ordered K1.5Li0.5PtO3 (C2/m, No. 12) was studied in GGA-PBE, where its magnetic moment equals 0.0 μB/atom.
Within r²SCAN+rVV10, B9O13Cl (C2) is found to have a crystallographic density D_x of 2.46 g cm⁻³, an energy relative to the most stable decomposition products of 10 meV/atom and a cohesive energy per atom of 6.62 eV/atom.
Within r²SCAN+U, CoFe2O2F4 (P42/mnm) is found to have a maximum magnetic moment on an individual atom of 3.92 Bohr magnetons, a magnetization of 0.00 T and an energy advantage of parallel spin alignment over the best alternative arrangement of -91 meV per magnetic atom.
TaON (tantalum oxynitride) (I4_1md, No. 109) was studied in r²SCAN, where its E_form equals -2.1 eV/atom.
CdLi2SiO4 (I-42m, No. 121) was studied in r²SCAN, where its crystallographic density D_x equals 4.23 g cm⁻³, its energy relative to the most stable decomposition products equals 13 meV/atom and its cohesive energy per atom equals 4.91 eV/atom.
CuCa2KO2Cl3 (Pmma, No. 51) was studied in r²SCAN, where its volume equals 20 Å³/atom.
Within r²SCAN, BiHgBa (P6_3/mmc, No. 194) is found to have a magnetic moment of 0.0 μB/atom.
Within HSEsol, SrRaI4 (I4_1/amd, No. 141) is found to have a calculated electronic band gap of 4.1 eV.
Al4Cd2Nb3Zr5 (Pmm2, No. 25) was studied in r²SCAN, where its volume equals 19 Å³/atom.
Within HSE, AlTl2F5 (P4/mmm, No. 123) is found to have a calculated min. direct gap of 5.08 eV.
Within HSE, PdK3P2I (Cmcm, No. 63) is found to have a calculated electronic band gap of 1.9 eV.
PbPd2Lu (P6_3/mmc, No. 194) was studied in r²SCAN, where its volume equals 20 Å³/atom.
Within r²SCAN, Ta4Ti (I4/m, No. 87) is found to have a modulus of elasticity in shear of 52 GPa and a Young's modulus of elasticity of 141 GPa.
Within r²SCAN, MnCoO3 (R-3, No. 148) is found to have a calculated min. direct gap of 0.63 eV.
RhAlSe3 (Pna2_1, No. 33) was studied in r²SCAN, where its calculated electronic band gap equals 0.6 eV.
Tc2NiO8 (P-3m1, No. 164) was studied in r²SCAN+U (remark: the magnetic order is undecided), where its magnetic moment equals 0.2 μB/atom.
Within r²SCAN, Zn3Si2S7 (C2221) is found to have a volume of 21 Å³/atom.
Within r²SCAN+rVV10, ZnAlSbTe (Pmc21) is found to have a volume of 29 Å³/atom.
As measured, Co2S3 (phase not stated) has a formation enthalpy of -213.5 kJ/mol (298 K). Co2S3 (dicobalt trisulfide) (C2/m, No. 12) was studied in r²SCAN, where its E_form equals -0.4 eV/atom.
Within r²SCAN+U+rVV10, TiIBr2 (Cmcm) (remark: the magnetic order is undecided) is found to have a magnetic moment of 0.2 μB/atom.
Within r²SCAN, Zn2Cu4Rh (R-3m, No. 166) is found to have an E_form of -0.1 eV/atom.
CaMnP2 (Amm2) was studied in r²SCAN, where its calculated min. direct gap equals 0.21 eV.
Within r²SCAN, Pt2Sb (I4/mmm) is found to have a modulus of elasticity in shear of 53 GPa and a Young's modulus of elasticity of 143 GPa.
MoMnI6 (P312, No. 149) was studied in r²SCAN+U+rVV10, where its crystallographic density D_x equals 5.35 g cm⁻³, its energy relative to the most stable decomposition products equals 57 meV/atom and its total density of states (TDOS) at E_F equals 0.72 per eV per atom.
Within r²SCAN+rVV10, K2CoAs2 (Cmcm) is found to have a maximum magnetic moment on an individual atom of 1.62 Bohr magnetons, a magnetization of 0.00 T, an absolute DOS spin polarization at E_F of 0.0 % and an energy advantage of parallel spin alignment over the best alternative arrangement of -5.4 meV per magnetic atom.
VK2F5 (P4/mmm, No. 123) was studied in r²SCAN+U, where its magnetic moment equals 0.0 μB/atom.
SiAsH (R-3) was studied in HSE, where its calculated min. direct gap equals 3.08 eV.
Within r²SCAN, AgNa2F4 (P2_1/c, No. 14) is found to have a crystallographic density D_x of 4.03 g cm⁻³, an energy relative to the most stable decomposition products of -12 meV/atom and a cohesive energy per atom of 3.49 eV/atom.
In the lab, CuSO4 (Pnma) shows a volume of 11.36 Å³/atom (diffraction). CuSO4 (copper sulphate) (P2_1/m, No. 11) was studied in r²SCAN, where its volume equals 11 Å³/atom.
Within r²SCAN, Ag2BaP4 (I4/mmm, No. 139) is found to have an E_form of -0.4 eV/atom.
Within GGA-PBE, CrLaN2 (P4/nmm, No. 129) is found to have a volume of 14 Å³/atom.
Within r²SCAN+rVV10, LiBiTe2 (P3m1) is found to have a crystallographic density D_x of 6.11 g cm⁻³, an energy relative to the most stable decomposition products of 25 meV/atom and a cohesive energy per atom of 2.88 eV/atom.